Computed values

DFT (PBEsol) run on tetragonal Ti4Cr in No. 87, -3% biaxial strain in the (001) plane finished: a-axis length = 6.872 angstrom, c-axis length = 3.144 angstrom, crystallographic density Dx = 5.445 g/cm³, average distance from each atom to its closest neighbor = 2.544 angstrom, smallest first-neighbour distance of chromium = 2.544 angstrom, maximum first-shell Cr–neighbour separation r_max = 2.544 angstrom
DFT (r2SCAN) run on antiperovskite Mg3NSb, at 4 GPa finished: a-axis length = 4.279 angstrom, crystallographic density Dx = 4.422 g/cm³, average distance from each atom to its closest neighbor = 2.317 angstrom, smallest first-neighbour distance of antimony = 3.026 angstrom, maximum first-shell Sb–neighbour separation r_max = 3.026 angstrom, (V − V0)/V0 = -4.107 %
DFT (r2SCAN) run on monoclinic Ta2GaB in No. 8 finished: a-axis length = 5.480 angstrom, b-axis lattice constant = 3.162 angstrom, c-axis length = 7.103 angstrom, crystallographic density Dx = 12.35 g/cm³, average distance from each atom to its closest neighbor = 2.369 angstrom, average distance between Ta and its 3 nearest neighbours = 2.219 angstrom
DFT (r2SCAN) run on Ba2In2O5 in Ima2, +2% biaxial strain in the (001) plane finished: a-axis length = 17.04 angstrom, b-axis lattice constant = 6.258 angstrom, c-axis length = 5.887 angstrom, crystallographic density Dx = 6.181 g/cm³, average distance from each atom to its closest neighbor = 2.230 angstrom, smallest first-neighbour distance of indium = 2.063 angstrom [measured: Ba2In2O5 (Ima2): a = 16.754, b = 6.105, c = 5.973 Å (diffraction, on the paper's own axes)]
DFT (r2SCAN) run on diamond-cubic germanium in No. 227 finished: a-axis length = 5.675 angstrom, crystallographic density Dx = 5.280 g/cm³, average distance from each atom to its closest neighbor = 2.457 angstrom, closest interatomic contact involving germanium = 2.457 angstrom [measured: a = 5.658 Å (diamond, table headed low temperature), density 5.32 g/cm³ (α)]
DFT (r2SCAN) run on tetragonal BaMnGe in No. 129 finished: a-axis length = 4.373 angstrom, average distance from each atom to its closest neighbor = 2.881 angstrom, smallest first-neighbour distance of barium = 3.436 angstrom, maximum first-shell Ba–neighbour separation r_max = 3.640 angstrom [measured: a = 4.507 Å (powder, neutron diffraction at low temperature)]
DFT (r2SCAN) run on FrNa2AsS4 in I-42m finished: a-axis length = 7.239 angstrom, c-axis length = 8.911 angstrom, crystallographic density Dx = 3.358 g/cm³, average distance from each atom to its closest neighbor = 2.516 angstrom
DFT (r2SCAN) run on monoclinic CdMg3S2Te2 in No. 6, +0.75% biaxial strain in the (001) plane finished: a-axis length = 7.522 angstrom, b-axis lattice constant = 4.347 angstrom, c-axis length = 7.460 angstrom, crystallographic density Dx = 3.648 g/cm³, average distance from each atom to its closest neighbor = 2.551 angstrom, smallest first-neighbour distance of tellurium = 2.730 angstrom
DFT (r2SCAN) run on zinc-blende CdSe in F-43m, -3% biaxial strain in the (111) plane finished: a-axis length = 6.074 angstrom, crystallographic density Dx = 5.686 g/cm³, average distance from each atom to its closest neighbor = 2.629 angstrom, smallest first-neighbour distance of cadmium = 2.629 angstrom, maximum first-shell Cd–neighbour separation r_max = 2.640 angstrom, perpendicular strain ε⊥ along the (111) normal = 2.735 % [measured: unstrained CdSe (zinc blende, F-43m): density 5.66 g/cm³; unstrained CdSe (zincblende, F-43m): a = 6.04 Å (298 K)]
DFT (r2SCAN) run on orthorhombic MgZn2S2Te in No. 44, -2.4% uniaxial strain along [100] finished: a-axis length = 3.936 angstrom, b-axis lattice constant = 4.081 angstrom, c-axis length = 17.37 angstrom, crystallographic density Dx = 4.127 g/cm³, average distance from each atom to its closest neighbor = 2.418 angstrom, smallest first-neighbour distance of sulfur = 2.365 angstrom
DFT (r2SCAN) run on orthorhombic GaAl2N3 in No. 44, +1.5% uniaxial strain along [001] finished: a-axis length = 3.106 angstrom, b-axis lattice constant = 9.317 angstrom, c-axis length = 4.475 angstrom, crystallographic density Dx = 4.250 g/cm³, average distance from each atom to its closest neighbor = 1.899 angstrom, smallest first-neighbour distance of gallium = 1.951 angstrom
DFT (r2SCAN) run on InGaO3 II, -0.8% biaxial strain in the (11-20) plane finished: a-axis length = 3.316 angstrom, c-axis length = 11.97 angstrom, crystallographic density Dx = 6.719 g/cm³, average distance from each atom to its closest neighbor = 1.983 angstrom, smallest first-neighbour distance of indium = 2.180 angstrom, maximum first-shell In–neighbour separation r_max = 2.192 angstrom [measured: unstrained InGaO3 (P63/mmc): a = 3.31, c = 12.039 Å (diffraction)]
DFT (r2SCAN) run on B2PSb in R3m, +2% uniaxial strain along [11-20] finished: a-axis length = 3.482 angstrom, c-axis length = 34.01 angstrom, crystallographic density Dx = 4.809 g/cm³, average distance from each atom to its closest neighbor = 2.052 angstrom, smallest first-neighbour distance of antimony = 2.178 angstrom, maximum first-shell Sb–neighbour separation r_max = 2.292 angstrom
DFT (r2SCAN) run on tetragonal CdHg3Te4 in No. 121, at 3 GPa finished: a-axis length = 6.430 angstrom, c-axis length = 12.86 angstrom, crystallographic density Dx = 7.646 g/cm³, average distance from each atom to its closest neighbor = 2.781 angstrom, smallest first-neighbour distance of tellurium = 2.778 angstrom, maximum first-shell Te–neighbour separation r_max = 2.787 angstrom
DFT (r2SCAN) run on monoclinic Sr2ZnTeO6 in No. 12 finished: a-axis length = 9.710 angstrom, b-axis lattice constant = 5.612 angstrom, c-axis length = 5.671 angstrom, crystallographic density Dx = 6.131 g/cm³, average distance from each atom to its closest neighbor = 2.062 angstrom, cell angle beta (conventional cell) = 125.5 deg [measured: b = 5.62 Å (room-temperature powder XRD, on the paper's own axes)]
DFT (PBEsol) run on monoclinic VFe5 in No. 10 (remark: doubtful) finished: a-axis length = 3.929 angstrom, b-axis lattice constant = 2.870 angstrom, c-axis length = 6.224 angstrom, crystallographic density Dx = 8.233 g/cm³, average distance from each atom to its closest neighbor = 2.431 angstrom, average distance between V and its 8 nearest neighbours = 2.435 angstrom
r2SCAN+D3(BJ) run on Pt5Se6Te4 in P3m1, +0.75% uniaxial strain along [11-20] finished: a-axis length = 3.877 angstrom, c-axis length = 25.33 angstrom, crystallographic density Dx = 9.823 g/cm³, average distance from each atom to its closest neighbor = 2.584 angstrom, smallest first-neighbour distance of platinum = 2.548 angstrom, maximum first-shell Pt–neighbour separation r_max = 2.647 angstrom
DFT (PBEsol) run on tetragonal WIr5Al4 in No. 123 finished: a-axis length = 2.896 angstrom, c-axis length = 16.25 angstrom, crystallographic density Dx = 15.27 g/cm³, average distance from each atom to its closest neighbor = 2.597 angstrom
DFT (r2SCAN) run on Sc2Si3 in Fdd2 finished: a-axis length = 9.017 angstrom, b-axis lattice constant = 13.71 angstrom, c-axis length = 5.339 angstrom, crystallographic density Dx = 3.504 g/cm³, average distance from each atom to its closest neighbor = 2.580 angstrom
DFT (r2SCAN) run on orthorhombic HfCuGaAl in No. 47 finished: a-axis length = 3.918 angstrom, b-axis lattice constant = 3.948 angstrom, c-axis length = 4.057 angstrom, crystallographic density Dx = 8.962 g/cm³, average distance from each atom to its closest neighbor = 2.781 angstrom
DFT (r2SCAN) run on tetragonal CdHg2ZnTe4 in No. 82 finished: a-axis length = 6.449 angstrom, c-axis length = 12.90 angstrom, crystallographic density Dx = 6.744 g/cm³, average distance from each atom to its closest neighbor = 2.726 angstrom
DFT (r2SCAN) run on monoclinic Cs6H4IBr in No. 12 finished: a-axis length = 25.04 angstrom, b-axis lattice constant = 4.803 angstrom, c-axis length = 8.316 angstrom, crystallographic density Dx = 3.548 g/cm³, average distance from each atom to its closest neighbor = 3.312 angstrom, cell angle beta (conventional cell) = 109.3 deg
DFT (r2SCAN) run on monoclinic BaMgB2O5 in No. 5 finished: a-axis length = 6.406 angstrom, b-axis lattice constant = 9.218 angstrom, c-axis length = 4.036 angstrom, crystallographic density Dx = 3.702 g/cm³, average distance from each atom to its closest neighbor = 1.581 angstrom, cell angle beta (conventional cell) = 97.77 deg
r2SCAN+D3(BJ) run on 2H-tungsten disulfide finished: a-axis length = 3.169 angstrom, c-axis length = 12.39 angstrom, crystallographic density Dx = 7.641 g/cm³, average distance from each atom to its closest neighbor = 2.405 angstrom, smallest first-neighbour distance of sulfur = 2.405 angstrom, maximum first-shell S–neighbour separation r_max = 2.405 angstrom [measured: a = 3.155, c = 12.35 Å (hexagonal), density 7.6 g/cm³ (hexagonal, 298 K)]
DFT (r2SCAN) run on L21 HfCo2Ga, -3% uniaxial strain along [111] finished: a-axis length = 5.960 angstrom, crystallographic density Dx = 11.50 g/cm³, average distance from each atom to its closest neighbor = 2.506 angstrom, smallest first-neighbour distance of cobalt = 2.498 angstrom, maximum first-shell Co–neighbour separation r_max = 2.608 angstrom, average strain perpendicular to the loading direction = 0.788 % [measured: unstrained HfCo2Ga (L2_1, Fm-3m): a = 6.032 Å]
DFT (r2SCAN) run on In4N2PAs in Pm finished: a-axis length = 6.469 angstrom, b-axis lattice constant = 3.854 angstrom, c-axis length = 6.712 angstrom, crystallographic density Dx = 5.886 g/cm³, average distance from each atom to its closest neighbor = 2.284 angstrom, cell angle beta (conventional cell) = 90.05 deg
HSE06+D3 run on O1-nickel dioxide in No. 164, +0.8% uniaxial strain along [1-100] finished: a-axis length = 2.776 angstrom, crystallographic density Dx = 4.950 g/cm³, average distance from each atom to its closest neighbor = 1.847 angstrom, smallest first-neighbour distance of nickel = 1.847 angstrom, maximum first-shell Ni–neighbour separation r_max = 1.852 angstrom, average strain perpendicular to the loading direction = -0.174 %
DFT (r2SCAN) run on TaCr2Mn in F-43m, +1.2% biaxial strain in the (111) plane finished: a-axis length = 5.909 angstrom, crystallographic density Dx = 10.95 g/cm³, average distance from each atom to its closest neighbor = 2.510 angstrom, smallest first-neighbour distance of chromium = 2.500 angstrom, maximum first-shell Cr–neighbour separation r_max = 2.578 angstrom, perpendicular strain ε⊥ along the (111) normal = -1.228 %
DFT (r2SCAN) run on cubic Rb2SrOsO6 in No. 225 finished: a-axis length = 8.632 angstrom, crystallographic density Dx = 5.625 g/cm³, average distance from each atom to its closest neighbor = 2.155 angstrom
DFT (r2SCAN) run on rhombohedral V2WMo2 in No. 166 finished: a-axis length = 4.349 angstrom, c-axis length = 13.42 angstrom, crystallographic density Dx = 10.82 g/cm³, average distance from each atom to its closest neighbor = 2.655 angstrom
DFT (r2SCAN) run on Ga2AlN3 in Imm2 finished: a-axis length = 3.154 angstrom, b-axis lattice constant = 9.462 angstrom, c-axis length = 4.456 angstrom, crystallographic density Dx = 5.206 g/cm³, average distance from each atom to its closest neighbor = 1.907 angstrom, smallest first-neighbour distance of aluminum = 1.883 angstrom
DFT (PBEsol) run on hexagonal Au2Sb in No. 194 finished: a-axis length = 4.155 angstrom, c-axis length = 8.529 angstrom, crystallographic density Dx = 13.43 g/cm³, average distance from each atom to its closest neighbor = 2.770 angstrom